AmO2 (Fm-3m): calculated and measured properties

Lattice constant a: measured: 5.374 Å (cubic); 5.376 Å (cubic) | calculated: PBEsol 5.328 Å
Formation energy: measured: -932.2 kJ/mol, or -3.2205 eV/atom (formation enthalpy, 298 K); -932.3 kJ/mol, or -3.221 eV/atom (formation enthalpy, 298 K, solution calorimetry) | calculated: PBEsol -3.154 eV/atom; r²SCAN -3.25 eV/atom
Density: measured: 11.68 g/cm³ (cubic, 298 K); 11.7 g/cm³; 11751 kg/m³, or 11.751 g/cm³ (298 K) | calculated: PBEsol 12.08 g/cm³; r²SCAN 11.7 g/cm³